First-principles data

Al3CuAu2 in No. 164
functional: r²SCAN
remark: without LO-TO splitting
highest Γ-point phonon frequency: 271 cm-1

Y2InScN4 in No. 12
functional: GGA-PBEsol
remark: without LO-TO splitting
highest Γ-point phonon frequency: 569 cm-1

W6AlGa2C3 in Cm
functional: r²SCAN
E_f: 0.06 eV per atom

AlIr7 in No. 225
functional: GGA-PBEsol
VRH Poisson's ratio: 0.252
vL (polycrystal): 5.548 km/s
transverse wave speed cT in a polycrystalline solid: 3.194 km/s
Debye temperature from elastic constants: 438.5 K

ZnNi2FeN in No. 123
functional: r²SCAN
highest spin moment of any atom: 2.448 μB

SiO2 in No. 72
functional: DFT-LDA
atomic volume: 12.5 A^3/atom
observed: SiO2 (P3221): volume = 12.55 Å³/atom (diffraction)

Lu2O2Te in No. 164
functional: GGA-PBEsol
min. optical phonon freq. at Γ (imag. as negative): 98.60 cm-1

Au2TaMg in No. 123
functional: DFT-LDA
density of states within about 0.2 eV of the Fermi energy: 0.590 states/eV per atom
Fermi-surface average of vF: 6.377 10⁵ m/s

In3ZnBa in No. 119
functional: GGA-PBEsol
remark: without LO-TO splitting
highest Γ-point phonon frequency: 157 cm-1

PdLiP in No. 216, using the CuPdP cell parameters
functional: rMS-RPBEl
density of states within about 0.2 eV of the Fermi energy: 0.500 states/eV per atom
Fermi-surface average of vF: 7.469 10⁵ m/s

ZnAuYLa in No. 216
functional: GGA-PBEsol
Debye temperature from elastic constants: 193.8 K

B1 CdS, ε_biax = -1% in the (110) plane
functional: HSE
calculated Eg^dir: 2.762 eV
elastic strain energy: 1.783 meV/atom
mean in-plane stress σ∥ (positive = tensile): -1.422 GPa
observed: unstrained CdS (P63mc): band gap = 2.4 eV (295 K)

Ga2GeSe in No. 122
functional: GGA-PBEsol
elastic tensor component C13: 41.57 GPa
elastic tensor component C33: 88.98 GPa
elastic tensor component C44: 40.67 GPa
VRH Poisson's ratio: 0.264
vL (polycrystal): 4.424 km/s
transverse wave speed cT in a polycrystalline solid: 2.506 km/s

Li2O in Fm-3m
functional: r2SCAN0
calculated band gap Eg: 7.84 eV
observed: band gap = 8.0 eV

SnLa6SiC2 in No. 225
functional: GGA-PBEsol
E_f: -0.38 eV per atom

MoTaSi in No. 189
functional: r²SCAN
300 K lattice-scattering resistivity in the basal plane: 80.86 μΩ-cm
phonon resistivity ρph parallel to c at T = 300 K: 36.99 μΩ-cm
λep: 0.294
conduction-electron mean free path at 300 K: 5.508 nm